First-principles data

formula; space group; case; theory; remark; result; experiment
In₃Ga₂AlN₆ (indium gallium aluminum nitride); Cm; -; PET-OMAD-S (machine-learned potential); -; "G_VRH 71.46 GPa; Young's modulus (Voigt–Reuss–Hill average) 185.8 GPa"; -
MgCo3V4O12; C2/m; -; PBE+U; -; V/N 10.2 Å³ per atom; -
Sr₂ZrVO₆ (strontium zirconium vanadium oxide); P4/mmm; -; PBE; -; "C13 88.90 GPa; C33 304.0 GPa; C44 86.16 GPa; maximum spin magnetic moment on a single atom 0.749 μ_B"; -
Ag2CuO3; C2/c; -; MACE-MPA-0 (machine-learned potential); without LO-TO splitting; highest-frequency Γ mode without LO–TO splitting 473 cm^-1; -
NbSiC₂; P6₃mc; -; PBEsol; -; V/N 12.2 Å³ per atom; -
CdPbO₂ (cadmium lead oxide); -; 2D form, -1% in-plane biaxial strain; rev-vdW-DF2; -; effective mass of electrons 0.84 m₀; -
Sm₄Fe₃B₅ (samarium iron boride); C2/m; -; PBE; -; V/N 16.7 Å³ per atom; -
YAlN₂ (yttrium aluminum nitride); I4₁/amd; -; r²SCAN; -; lowest optical-branch frequency at the BZ center (negative for an imaginary mode) -314.4 cm^-1; -
GaAlPSb; R3m; -; MACE-MPA-0 (machine-learned potential); -; "C44 27.21 GPa; Poisson's ratio (Voigt–Reuss–Hill average) 0.303; hardness (Vickers, empirical estimate) 4.470 GPa; polycrystalline P-wave velocity 5.011 km s⁻¹; polycrystalline transverse sound velocity 2.665 km s⁻¹; Debye characteristic temperature from elastic data 303.8 K"; -
Sr₂AlSbO₆; Fm3̄m; -; PBE; -; effective mass of electrons 0.28 m₀; -
TiSiO4; P2; -; PBE; doubtful; effective mass of electrons 5.33 m₀; -
Mg3Al2N4; C2/c; -3% uniaxial strain along [001]; PBE+D3(BJ); -; calculated energy band gap 3.00 eV; -
MoSSe; P-6m2; -; PBE+D3(BJ); -; "lattice parameter along the a axis 3.210 Å; cell parameter along the c axis 12.40 Å; mass per unit volume 6.211 g cm⁻³; average nearest-neighbour interatomic distance 2.464 Å"; -
La₂WO₆ (lanthanum tungsten oxide); Ccce; -; r²SCAN; doubtful: it includes the strain energy of another functional's geometry; enthalpy of formation -3.26 eV atom⁻¹; La2WO6 (phase not stated): formation enthalpy = -2807 kJ/mol
HgTe (mercury telluride); F4̄3m; ε_[110] = -0.8%, uniaxial; Stillinger-Weber (force field); without LO-TO splitting; highest-frequency Γ mode without LO–TO splitting 172 cm^-1; HgTe (zinc blende, F-43m): highest zone-centre phonon = 116 cm⁻¹ (film, 1.5 K, resonant Raman scattering)
CdZnSeTe; P3m1; -; PBEsol; -; V/N 28.1 Å³ per atom; -
Fe-Mo compound Fe₂Mo; P6₃/mmc; -; PBEsol; doubtful; "DOS within ~0.4 eV of E_F 1.229 states/eV per atom; DOS spin polarization near E_F 9.10 %; maximum spin magnetic moment on a single atom 1.018 μ_B"; -
KAs₂ (potassium arsenide); Fd3̄m; -; r²SCAN; doubtful; enthalpy of formation -0.19 eV atom⁻¹; KAs2 (phase not stated): formation enthalpy = -127.2 kJ/mol (298 K)
W-Co-Cu-Al compound W₂Co₂CuAl₃; Pmmm; -0.75% isotropic strain within the (100) plane; PET-OMat-S (machine-learned potential); doubtful: it relaxed to a cell whose proportions differ from the given one's by over 8%; V/N 13.5 Å³ per atom; -
BaAlSiH; P3m1; -0.8% isotropic strain within the (0001) plane; PBEsol; without LO-TO splitting; highest-frequency Γ mode without LO–TO splitting 1237 cm^-1; -
ordered MoS₁.₂₅Se₀.₇₅; P3m1; -2.4% isotropic strain within the (0001) plane; PBE+D3(BJ); -; strain perpendicular to the (0001) plane 0.899 %; -
MgSn₃O₄ (magnesium tin oxide); P4mm; -; MACE-MPA-0 (machine-learned potential); doubtful: it includes the strain energy of another functional's geometry; enthalpy of formation -1.66 eV atom⁻¹; -
B₅N₂P₃; Imm2; -; PET-OMAD-S (machine-learned potential); -; enthalpy of formation -0.44 eV atom⁻¹; -
TiPdGe₂ (titanium palladium germanide); Pmn2₁; -; PBEsol; -; V/N 15.6 Å³ per atom; -